| crystal | symmetry | case | observed | theory | remark | result |
|---|---|---|---|---|---|---|
| CO₂ (carbon dioxide) | Pnma | at p = 2 GPa | - | r²SCAN+D3(BJ) | - | lowest ω_opt(Γ) (< 0 if imaginary) 58.03 cm^-1 |
| Pd₄Pt₂ZrHf | P4/mmm | - | - | SevenNet-0 (machine-learned potential) | - | cell volume per atom 16.4 Å³/atom |
| CoIr₂Ru | Pmmm | magnetic ordering: UUD | - | PBEsol+SOC | - | average DOS within approximately ±0.4 eV of the Fermi level 1.187 states/eV per atom; maximum site-projected spin moment 0.019 μ_B |
| ZnAgCaSi₂ | C2 | - | - | HSE06 | - | average DOS within approximately ±0.4 eV of the Fermi level 0.172 states/eV per atom |
| Sb₄SeSTe₄ | Pm | - | - | rev-vdW-DF2 | - | cell volume per atom 30.8 Å³/atom |
| WYAs₃ | P2₁/m | - | - | MVS | - | strong optical absorption onset E_onset at 10 μm⁻¹ 0.698 eV; optical reflectivity at a wavelength of 589 nm 39.70 %; refractive index at a wavelength of 589 nm 2.674; k (589 nm) 2.059; refractive index at a wavelength of 193 nm 1.616; k (193 nm) 1.643 |
| Fe₇Co | Fm3̄m | - | - | SevenNet-0 (machine-learned potential) | doubtful: the cell is unstable against strain in DFT | K0 138 GPa |
| HfPd | P4/nmm | - | - | PBEsol | - | cell volume per atom 17.7 Å³/atom |
| IrTi₃ | Immm | - | - | PBEsol | - | average DOS within approximately ±0.2 eV of the Fermi level 1.044 states/eV per atom; average vF 2.814 10⁵ m/s; Voigt–Reuss–Hill shear modulus 82.14 GPa; Hill Young's modulus EH 212.9 GPa; E − E(Pm3̄n) 9.86 meV atom⁻¹; Poisson's ratio νH in the Hill approximation 0.296 |
| Ir₂MnGe | Fm3̄m | - | - | AM05 | doubtful: it includes the strain energy of another functional's geometry | formation energy from the elements -0.12 eV atom⁻¹ |
| SiSe₂ (silicon diselenide) | Ibam | uniaxial [100] strain of +1.5%, laterally clamped | - | r²SCAN+D3(BJ) | doubtful: it relaxed to a cell whose proportions differ from the given one's by over 8% | hole effective mass mh* harmonically averaged over directions 1.356 m₀; E_strain 0.206 meV atom⁻¹; applied uniaxial stress (σ > 0 for tension) 0.206 GPa |
| AlNi₆Te₂ | I4mm | +1.5% uniaxial deformation along [001] | - | PBEsol | - | cell volume per atom 14.1 Å³/atom |
| Sn₂NiCuAg₄ | Pm | -1% uniaxial deformation along [100] | - | PBEsol | - | average DOS within approximately ±0.2 eV of the Fermi level 0.367 states/eV per atom |
| VHf₄S₈Te₂ | P3m1 | - | - | optB86b-vdW | - | average DOS within approximately ±0.4 eV of the Fermi level 0.329 states/eV per atom; spin polarisation near the Fermi level 39.89 %; maximum site-projected spin moment 1.340 μ_B |
| Al₅CoTi₂ | C2/m | - | - | PET-OMat-S (machine-learned potential) | - | K0 105 GPa |
| MnLiI₄ | P2/m | - | - | HSE06 | - | magnetic moment per atom 0.67 Bohr magnetons per atom |
| RbTl3I4 | Cmmm | - | - | vdW-DF3-opt1 | doubtful | effective mass of electrons 0.31 m₀ |
| AuNi₂La₂ | Cmmm | - | - | PBEsol | - | average DOS within approximately ±0.2 eV of the Fermi level 0.760 states/eV per atom |
| ScNaTe₂ | R3̄m | - | band gap = 1.2 eV (powder, optical absorption) | evGW0@r²SCAN | - | calculated band gap 2.07 eV |
| CsCl-type iron monosilicide | - | +1.5% (111) biaxial strain, out-of-plane dimension fixed | - | PBEsol | doubtful: the k-mesh, or the interpolation on it, may be too coarse | average DOS within approximately ±0.2 eV of the Fermi level 0.358 states/eV per atom; average vF 1.659 10⁵ m/s |
| Pt₂RhAg₅ | P3m1 | lattice fixed to that of Fe₅RhPt₂ | - | r2SCAN | - | average DOS within approximately ±0.2 eV of the Fermi level 0.553 states/eV per atom |
| Ca2NiN2 | C2/m | -1% uniaxial strain along [010] | unstrained Ca2NiN2 (I4/mmm): volume = 15.56 Å³/atom (297 K, diffraction) | r2SCAN | - | cell volume per atom 15.0 Å³/atom |
| GeBiSbTe4 | P21/m | - | GeBiSbTe4 (trigonal, R-3m): band gap = 0.2 eV | HSE06 | - | calculated band gap 0.77 eV |
| Ti₃Si | Pmmn | - | - | HSE06 | - | average DOS within approximately ±0.2 eV of the Fermi level 0.408 states/eV per atom |